When Al2(C8H22N2)(PO4)2F2 (P-1) is measured, the volume is 9.65 Å³/atom (293 K, diffraction). r²SCAN+D4 gives Al2(C8H22N2)(PO4)2F2 in P-1 a V/N of 9.2 Å^3/atom.
Experiment gives LaOBr (P4/nmm) a volume of 21.07 Å³/atom (diffraction). r²SCAN gives LaOBr in P4/nmm a V/N of 21.9 Å^3/atom.